DFT results

| Crystal | Symmetry | Case | Functional | Result | experiment |
|---|---|---|---|---|---|
| Zn2InAl3O8 | R-3m | +1.2% shear strain between [1-100] and [0001] | MACE-MPA-0 (machine-learned potential) | strain energy 0.346 meV/atom; τ_shear 0.868 GPa | - |
| sodium calcium zinc fluoride (Na2CaZnF6) | #123 | - | PBEsol | theoretical Eg 3.88 eV | - |
| HfZrS4 | - | sheet | LDA | ionisation energy 6.48 eV | - |
| AlGaNSb | #160 | - | LDA | near-Fermi-level density of states (DOS, window half-width ≈ 0.2 eV) 0.329 states/eV per atom; Fermi-surface average of vF 5.248 10⁵ m/s | - |
| vacancy-ordered double perovskite SnCs2Cl6 | - | (110) biaxial strain, ε = -3% | PET-OMAD-S (machine-learned potential) | softest optical mode frequency at q = 0 (negative if unstable) 35.17 cm^-1 | - |
| perovskite MoSrO3 | #221 | at 2 GPa | PET-OMat-S (machine-learned potential) | volume 13.3 Å^3/atom | - |
| MgZnF4 | Cmmm | -1.5% biaxial strain in the (001) plane | LDA | length of lattice vector a 6.385 Å; lattice parameter b 6.415 Å; unit-cell edge length c 3.095 Å; theoretical density 4.341 g/cm³; mean NN distance 1.943 Å; shortest center-to-vertex distance in the Mg coordination polyhedron 1.925 Å | - |
| niobium arsenide (NbAs) | #109 | (110) biaxial strain, ε = +2% | PW91 | strain energy 14.95 meV/atom; average of the two in-plane principal stresses (tension taken as positive) 6.691 GPa | - |
| Al2S3 | Cc | - | PBEsol | theoretical density 2.348 g/cm³; mean NN distance 2.226 Å; length of lattice vector a 11.16 Å; lattice parameter b 6.406 Å; unit-cell edge length c 6.976 Å; conventional-cell β 121.6 degrees | Al2S3 (hexagonal, P63mc): density 2.37 g/cm³ |
| titanium vanadium niobium oxide (TiV2NbO8) | #35 | - | SevenNet-0 (machine-learned potential) | volume 11.1 Å^3/atom | - |
| ZnCdSeTe | Pmm2 | +2% uniaxial strain along [010], other dimensions held | PBE+D3(BJ) | theoretical Eg 0.57 eV | - |
| wurtzite AlAs | - | (10-10) biaxial strain, ε = -2% | GW (G0W0 from PBE) | theoretical Eg 2.09 eV | unstrained AlAs (F-43m): band gap 2.16 eV (approximate) |
| Y2CdP2Br2 | R3m | - | r2SCAN | formation energy per atom -1.38 eV per atom | - |
| cubic GaN | - | - | r2SCAN | volume 11.4 Å^3/atom | GaN (P63mc): volume 11.52 Å³/atom (diffraction) |
| MgAl3 | Cmmm | +1.5% biaxial strain in the (001) plane | MACE-MPA-0 (machine-learned potential) | softest optical mode frequency at q = 0 (negative if unstable) 81.89 cm^-1 | - |
| CrAgSiO4 | #62 | - | PBE+U | volume 11.7 Å^3/atom | - |